PBE0@PBE run on Pd3P2S8 (P-3m1), ultrathin sheet, 1L finished: calculated Eg = 3.7 eV; vs experiment: Pd3P2S8 (P-3m1): optical gap 2.57 eV (nanostructure, 2 layers, UV-Vis absorption onset)
HSE run on beta-Si3N4 (P6_3/m) finished: calculated Eg = 5.7 eV; vs experiment: Si3N4 (amorphous): band gap 5.0 eV (approximate value)
HSE run on GeSb2Te4 (R3m) finished: calculated Eg = 0.4 eV
revPBE run on Li2PdO2 (lithium palladium oxide) (Immm), (010) face, 7.6 Å thin film finished: calculated Eg = 1.1 eV
PBE0@PBE run on 1T-HfS2, ultrathin sheet, 4L finished: calculated Eg = 2.8 eV; vs experiment: bulk HfS2 (P-3m1): band gap 2.0 eV (indirect)
HSE06@PBE run on GeSiO4 (Cc), (010) face, 13.3 Å thin film finished: calculated Eg = 3.2 eV
PBE0@PBE run on InAlSSe, ultrathin sheet finished: calculated Eg = 3.4 eV
PBE+D3 run on monoclinic NaOH (P21/m), (010) surface, 8.4 Å film finished: calculated Eg = 2.9 eV